MgSiN2 [R3m]; r2SCANh; calculated band gap: 2.86 eV [measured: MgSiN2 (wurtzite-type superstructure, orthorhombic, Pna21): band gap = 5.6 eV (powder, X-ray absorption and emission spectroscopy)]
dhcp Pd; TM; atomic volume: 14.7 Å³/atom [measured: Pd (Fm-3m): volume = 14.75 Å³/atom (diffraction)]
TlCs3F4 [R3m], biaxial ε∥ = +2%, (0001) plane; r²SCAN; elastic strain energy: 2.020 meV/atom; mean in-plane normal stress in the tension-positive convention: 0.603 GPa
NbBiPb2O6 [C2/m]; r²SCAN; formation energy per atom: -1.86 eV/atom
PbNa2GeSe4 [Cm], biaxial ε∥ = +0.75%, (010) plane; SevenNet-l3i5 (machine-learned potential) (remark: without LO-TO splitting); ω_max(Γ): 255 1/cm
GeP2 [Pa-3]; r2SCAN-L; atomic volume: 17.8 Å³/atom
BaMgSi [Pnma]; LDA; formation energy per atom: -0.40 eV/atom
Ba2HFI2 [P-4m2], +1.6% strain applied along the [110] axis; GLLB-SC; calculated lowest direct bandgap: 6.367 eV